Calculated properties

DFT (PBE) predicts that a (112̄0)-oriented surface of scandium cadmium indium oxide ScCdInO₄ [R3m] (8.5 Å thick film) has a theoretical band gap of 1.70 eV.
HSE06+D3(BJ) predicts that Na6SbBi [P-6m2] has a theoretical band gap of 0.47 eV.
DFT (PBE) predicts that CuAu-I GaAlAs₂ has a cell parameter a of 4.070 Å and a c lattice constant of 5.742 Å.
DFT (PBEsol) gives a (1 1 1)-oriented surface of fluorite CdF₂ (15.8 Å thick film) a theoretical E_g^dir of 3.169 eV. In experiments on bulk CdF2 (Fm-3m), the smallest direct gap is 8.4 eV.
PET-MAD-S 1.6 (machine-learned potential) gives a (0 0 1)-oriented surface of rock-salt HfN [Fm3̄m] (6.8 Å thick film) a surface energy per unit area of 1.45 J/m².
DFT-LDA predicts that the (110) surface of In2Si2O7 [C2/m] (10.4 Å film) has a theoretical E_g^dir of 2.264 eV.
PET-OMat-S (machine-learned potential) gives a neutral Si-on-Fe antisite in FeCo2Si [Fm-3m] (32-atom cell, from the pure elements) an E_f of -0.46 eV.
SevenNet-0 (machine-learned potential) gives the magnesium cadmium zinc oxide Mg₂CdZn₃O₆ [P31m] an E_f of -1.79 eV per atom.
revTPSS predicts that the neutral Va_S defect in a sheet of tungsten sulfide WS₂ (36-atom host supercell) has an electron affinity χ of 4.40 eV.
DFT (PBEsol) predicts that a (112̄0)-oriented surface of copper silver bromide CuAgBr₂ [R3m] (4.1 Å thick film) has an average distance from each atom to its closest neighbor of 2.396 Å, a slab thickness between the outermost nuclei of 2.689 Å and a smallest interatomic separation of 2.333 Å.
PET-OMAD-S (machine-learned potential) predicts that Cd₂SSe [Pmn2₁] has an E_f of -0.60 eV per atom.
DFT (PBEsol) gives Zr₃ScB₂C₄ [Amm2] a density of electronic states g(E) within roughly 0.4 eV on either side of the Fermi level of 0.268 states/eV per atom and an E_mix (ref. Sc₂BC₂ and Zr₂BC₂, both I4/mmm) of -20.05 meV atom⁻¹.